First-principles data

Calculations on orthorhombic SrZrSe3 (Pnma) (compare: elements) with DFT (PBE) yield a volume in PBE of 26.40 Å³ per atom and a formation energy in PBE of -1.617 eV per atom.

With DFT (PBE), we obtain for CdI2-type MnO2 (compare: structure) a volume in PBE of 13.15 Å³ per atom, a formation energy in PBE of -1.633 eV per atom and a largest moment on an atom in PBE of 2.52 μB. Experimentally, MnO2 (P42/mnm) has a volume of 9.30 Å³/atom (diffraction). Experimentally, MnO2 (phase not stated) has a formation enthalpy of -520.3 kJ/mol (298 K).

Calculations on cubic Ba2YTaO6 (compare: mixture) with DFT (PBE) yield a volume in PBE of 15.41 Å³ per atom and a formation energy in PBE of -3.172 eV per atom.

Calculations on ThRu3Si2 (P6/mmm) (compare: mixture) with DFT (PBE) yield a volume in PBE of 16.57 Å³ per atom and a formation energy in PBE of -0.730 eV per atom.

Calculations on HgHfO3 (R-3c) (compare: mixture) with DFT (PBE) yield a volume in PBE of 13.42 Å³ per atom and a formation energy in PBE of -2.115 eV per atom.

Calculations on rhombohedral ZnPdF6 (R-3) (compare: mixture) with DFT (PBE) yield a volume in PBE of 13.10 Å³ per atom and a formation energy in PBE of -1.668 eV per atom. When it is measured, the volume is 12.10 Å³/atom (diffraction).

With DFT (PBE), we obtain for orthorhombic RbMnFeS3 (C222_1) (compare: mixture) a volume in PBE of 24.92 Å³ per atom, a formation energy in PBE of -0.828 eV per atom and a largest moment on an atom in PBE of 2.75 μB.

Calculations on Cs4SrCl6 (R-3c) (compare: mixture) with DFT (PBE) yield a volume in PBE of 40.35 Å³ per atom and a formation energy in PBE of -2.169 eV per atom.

Calculations on monoclinic SrP2O6 (C2) (compare: structure) with DFT (PBE) yield a volume in PBE of 14.69 Å³ per atom and a formation energy in PBE of -2.475 eV per atom. Measurements on SrP2O6 (phase not stated) find a formation enthalpy of -587.5 kcal/mol (derived from vapour pressure data, Knudsen effusion). Measurements on SrP2O6 (P21/c) find a volume of 13.76 Å³/atom (diffraction).

With DFT (PBE), we obtain for CaAlF5 (Pnma) (compare: mixture) a volume in PBE of 13.63 Å³ per atom and a formation energy in PBE of -3.707 eV per atom. In experiments on CaAlF5 (C2/c), the volume is 13.09 Å³/atom (diffraction).

Calculations on orthorhombic GdO(OH) (Pmn2_1) (compare: structure) with DFT (PBE) yield a volume in PBE of 11.63 Å³ per atom, a formation energy in PBE of -2.546 eV per atom and a largest moment on an atom in PBE of 6.81 μB.

With DFT (PBE), we obtain for tetragonal LiTlO2 (I4_1/amd) (compare: structure) a volume in PBE of 12.48 Å³ per atom and a formation energy in PBE of -1.080 eV per atom.

Calculations on monoclinic Pt2C2O2Cl3 (Cm) (compare: mixture) with DFT (PBE) yield a volume in PBE of 25.38 Å³ per atom and a formation energy in PBE of -0.568 eV per atom.

With DFT (PBE), we obtain for orthorhombic Cu2Ni(CN)3 (Cmc2_1) (compare: elements) a volume in PBE of 11.89 Å³ per atom, a formation energy in PBE of 0.507 eV per atom and a largest moment on an atom in PBE of 0.77 μB.

Calculations on anticotunnite Na2S (compare: structure) with DFT (PBE) yield a volume in PBE of 21.73 Å³ per atom and a formation energy in PBE of -1.044 eV per atom. When Na2S (Fm-3m) is measured, the volume is 23.39 Å³/atom (diffraction) and the formation enthalpy is -365 kJ/mol (298 K, thermochemical tables).

With DFT (PBE), we obtain for rhombohedral PbZrO3 (R3c) (compare: mixture) a volume in PBE of 14.83 Å³ per atom and a formation energy in PBE of -2.469 eV per atom. When PbZrO3 (Pbam) is measured, the volume is 14.25 Å³/atom (300 K, diffraction).

With DFT (PBE), we obtain for orthorhombic Ir2Si (Pnma) (compare: mixture) a volume in PBE of 13.74 Å³ per atom and a formation energy in PBE of -0.464 eV per atom.

Calculations on triclinic Li2Cr2Si2O11 (P1) (compare: mixture) with DFT (PBE) yield a volume in PBE of 14.68 Å³ per atom and a formation energy in PBE of -2.217 eV per atom.

Calculations on orthorhombic Ba2(BO3)(NO3) (Pmmn) (compare: mixture) with DFT (PBE) yield a volume in PBE of 14.15 Å³ per atom and a formation energy in PBE of -1.968 eV per atom.

With DFT (PBE), we obtain for KOH·2H2O (P4mm) (compare: mixture) a volume in PBE of 10.07 Å³ per atom and a formation energy in PBE of -1.165 eV per atom. In experiments on KOH(H2O)2 (phase not stated), the formation enthalpy is -251.2 kcal/mol (298.15 K).

Calculations on half-Heusler TiNiSi (compare: structure) with DFT (PBE) yield a volume in PBE of 14.46 Å³ per atom and a formation energy in PBE of -0.767 eV per atom. Experiment gives TiNiSi (Pnma) a volume of 13.19 Å³/atom (diffraction).

Calculations on tetragonal Mn2CuGa (P4/nmm) (compare: mixture) with DFT (PBE) yield a volume in PBE of 12.76 Å³ per atom, a formation energy in PBE of -0.045 eV per atom and a largest moment on an atom in PBE of 3.06 μB.

With DFT (PBE), we obtain for tetragonal Cs3CrO4F (I4/mcm) (compare: mixture) a volume in PBE of 23.19 Å³ per atom and a formation energy in PBE of -2.183 eV per atom.

With DFT (PBE), we obtain for rhombohedral Ba2NiTaO6 (R-3m) (compare: mixture) a volume in PBE of 14.24 Å³ per atom, a formation energy in PBE of -2.432 eV per atom and a largest moment on an atom in PBE of 1.60 μB.